compound  symmetry  case  method  remark  result  measured
tetragonal CaRuGa$_{2}$  P4/mmm  -  r²SCAN  -  volume per atom 17.7 Å³/atom  -
trigonal Ti$_{3}$TaAl$_{2}$N$_{2}$  P3m1  -  GGA-PBEsol  -  electron-phonon resistivity at 300 K 24.1 μΩ-cm  -
Ti2IrSi2  P4/mbm  -  r²SCAN  -  formation energy from the elements -0.97 eV/atom  -
K3LuV2O8  P-3m1  -  GGA-PBEsol  -  volume per atom 15.8 Å³/atom  volume = 16.07 Å³/atom (293 K, diffraction)
tetragonal VTa  P4/nmm  lattice parameters set to VW values  GGA-PBEsol  -  resistivity–mean free path product in the basal plane 4.177 10⁻¹⁶ Ω m²; ρ × λ parallel to the c axis 4.245 10⁻¹⁶ Ω m²  -
LiScSSe  P3m1  -  HSE  -  calculated VBM–CBM gap 2.65 eV  -
orthorhombic LaInO3  Pnma  -0.75% uniaxial strain along [100]  GGA-PBEsol  without LO-TO splitting  ω$_{max}$(Γ) 594 cm^-1  -
hexagonal ScAu$_{4}$Sn  P6/mmm  -  PET-OMat-S (machine-learned potential)  -  K$_{0}$ 93 GPa  -